First-principles data

HSE run on zircon-type CaCrO4 finished: theoretical direct band gap = 3.70 eV
HSE run on Ba3Y(BO3)3 (space group R-3) finished: theoretical direct band gap = 6.50 eV
HSE run on tetragonal Bi2OSe2 (space group #129) finished: theoretical direct band gap = 1.11 eV
HSE run on tetragonal LiNd5S8 (space group #82) (remark: 4f levels left out) finished: theoretical direct band gap = 2.69 eV, theoretical band-gap energy (incl. SOC) = 2.61 eV
HSE run on triclinic K2GeSe3 (space group #2) finished: theoretical direct band gap = 2.76 eV, theoretical band-gap energy (incl. SOC) = 2.60 eV
HSE run on BeHgSi2P4 (space group I-4) finished: theoretical direct band gap = 2.14 eV, theoretical band-gap energy (incl. SOC) = 1.85 eV
r²SCAN run on Ag2MgGeTe4 (space group I-42m) finished: theoretical direct band gap = 0.34 eV
HSE run on monoclinic Zn3Al2Se6 (space group #5) finished: theoretical direct band gap = 2.88 eV
HSE run on cubic Si3As4 (space group #215) finished: theoretical direct band gap = 0.99 eV
GGA-PBEsol run on cubic CdRh2O4 (space group #227) finished: theoretical direct band gap = 0.76 eV
HSE run on beta-CsBiS2 (space group P21/c) finished: theoretical direct band gap = 2.55 eV; vs lab value: band gap = 1.43 eV (β, CsSbS2 type)
HSE06+D3 run on rhombohedral ZnInGaO4 (space group #160) finished: theoretical direct band gap = 3.14 eV, theoretical band-gap energy (incl. SOC) = 3.13 eV, D_calc = 6.52 g/cm^3, energy relative to competing phases = 24 meV/atom; vs lab value: ZnInGaO4 (R-3m): band gap = 3.27 eV (powder, optical gap); ZnInGaO4 (amorphous): density = 5.9 g/cm³ (film, X-ray reflectivity)
HSE run on tetragonal NaZnAs (space group #129) finished: theoretical direct band gap = 1.15 eV, D_calc = 4.41 g/cm^3, energy relative to competing phases = -93 meV/atom
HSE run on zinc-blende CdS finished: theoretical direct band gap = 2.14 eV, theoretical band-gap energy (incl. SOC) = 2.12 eV; vs lab value: band gap = 2.42 eV (sphalerite, 298 K)
HSEsol run on cubic Mg3ZnTe4 (space group #215) finished: theoretical direct band gap = 2.74 eV, theoretical band-gap energy (incl. SOC) = 2.45 eV, D_calc = 4.24 g/cm^3, energy relative to competing phases = 13 meV/atom
HSE run on Cu2ZnSnS4 (space group I-42m) finished: theoretical direct band gap = 1.19 eV
HSE run on stannite CuZn2InS4 (space group #121) finished: theoretical direct band gap = 2.06 eV, D_calc = 4.38 g/cm^3, energy relative to competing phases = 3 meV/atom
HSE run on ScGaO3 (space group P63cm) finished: theoretical direct band gap = 5.11 eV, theoretical band-gap energy (incl. SOC) = 4.99 eV
HSE run on tetragonal scheelite BiVO4 (space group #88) finished: theoretical direct band gap = 3.49 eV, D_calc = 7.08 g/cm^3, energy relative to competing phases = 25 meV/atom; vs lab value: BiVO4 (pucherite, Pbcn): density = 6.57 g/cm³
HSE run on SrCa(CO3)2 (space group Pmc21) finished: theoretical direct band gap = 6.37 eV
HSE run on orthorhombic Li2Fe2W3O12 (space group #60) finished: theoretical direct band gap = 3.16 eV
HSE run on Mg2TiO4 (space group P4122) finished: theoretical direct band gap = 5.31 eV, D_calc = 3.57 g/cm^3, energy relative to competing phases = -5 meV/atom; vs lab value: density = 3.52 g/cm³ (tetragonal)
HSE run on trigonal Ge5As2Te8 (space group #164) finished: theoretical direct band gap = 0.34 eV
HSE run on orthorhombic Sr2LaTa3O11 (space group #71) finished: theoretical direct band gap = 4.72 eV, theoretical band-gap energy (incl. SOC) = 4.55 eV, D_calc = 7.04 g/cm^3, energy relative to competing phases = 19 meV/atom
HSE run on monoclinic Ca2TaN3 (space group #15) finished: theoretical direct band gap = 3.64 eV, theoretical band-gap energy (incl. SOC) = 3.60 eV
r²SCAN run on monoclinic Cu2ZnSiTe2Se2 (space group #5) finished: theoretical direct band gap = 0.72 eV
HSE run on tetragonal MgCdGe2P4 (space group #82) finished: theoretical direct band gap = 2.19 eV, D_calc = 3.79 g/cm^3, energy relative to competing phases = -1 meV/atom
HSE run on BiAsTeSe2 (space group R3m) finished: theoretical direct band gap = 0.50 eV, theoretical band-gap energy (incl. SOC) = 0.00 eV
HSE run on scheelite CaWO4 finished: theoretical direct band gap = 5.68 eV
HSE run on pyrochlore Hg2Nb2O7 finished: theoretical direct band gap = 2.69 eV, theoretical band-gap energy (incl. SOC) = 1.99 eV; vs lab value: band gap = 1.8 eV
HSE run on tetragonal PrBi2O4Cl (space group #123) (remark: 4f levels left out) finished: theoretical direct band gap = 2.54 eV
HSE run on cubic Ho2Hf2O7 (space group #227) (remark: 4f levels left out) finished: theoretical direct band gap = 4.56 eV, theoretical band-gap energy (incl. SOC) = 4.47 eV